First-principles data

| formula | space group | measured | method | result |
|---|---|---|---|---|
| C₅H₁₆Cl₂O₉P₂Zn | P-1 | volume = 10.27 Å³/atom (120 K, diffraction) | r2SCAN+rVV10 | cell volume per atom 10 Å³ per atom |
| SnTeO₄ | Pnc2 | - | DFT-r2SCAN | ΔE_hull 119 meV atom⁻¹; cohesion energy 4.17 eV atom⁻¹; crystal density 6.45 g/cc; energy of formation including the spin-orbit interaction -1.340 eV atom⁻¹ |
| SnPt₄Pd₃ | Pmma | - | DFT-r2SCAN | mean Pd Bader volume 14.5 Å3; mean Pt Bader volume 17.0 Å3; mean Sn Bader volume 13.8 Å3 |
| Cr₂NiNa₃S₆ | C2/m | - | DFT-r2SCAN | magnetic moment per atom 0.0 μB per atom |